First-principles data

Calculations on LiLuF4 (space group I4_1/a) with DFT-LDA yield a formation energy from the elements of -4.0 eV atom⁻¹.
Calculations on AlB2-type HfB2 (space group P6/mmm) with B3LYP yield a formation energy from the elements of -1.0 eV atom⁻¹. Experimentally, HfB2 (P6/mmm) has a formation enthalpy of -80 kcal/mol (298 K).
Calculations on YMnO3 (space group P63cm) with MS2 yield a theoretical direct gap Eg^dir of 1.07 eV. When it is measured, the optical gap is 1.28 eV (hexagonal, single crystal, 298 K, absorption edge).
With HSE06+D3, we obtain for AlBr3 (space group P2_1/c) a unit cell dimension a of 7.395 Å, a b of 6.876 Å, a c-axis lattice parameter of 9.997 Å and a β of 96.56 °.
Calculations on NbSe3 (space group P21/m) with optB88-vdW yield a mean atomic volume of 22 Å3/atom. As measured, it has a volume of 21.30 Å³/atom (diffraction).
With vdW-DF3-opt2, we obtain for zinc-blende InP (space group F-43m) a compressional wave velocity vp of 4.71 km s⁻¹, a transverse speed of sound of 2.56 km s⁻¹ and a Debye temp. of 285 K. Experimentally, it has a longitudinal speed of sound of 5.13 km/s, a transverse speed of sound of 3.1 km/s (zincblende, 300 K) and a Debye temperature of 321 K (zincblende, 300 K).
Calculations on Ta4AlC3 (space group P63/mmc) with rev-vdW-DF2 yield a formation energy from the elements of -0.6 eV atom⁻¹.
With HSEsol, we obtain for K2Hg3Sn2S8 (space group Aea2) a unit cell dimension a of 19.574 Å, a b of 9.826 Å and a c-axis lattice parameter of 8.535 Å. In experiments on it, a = 19.563, b = 9.853, c = 8.467 Å (single crystal, single-crystal X-ray diffraction, on the paper's own axes).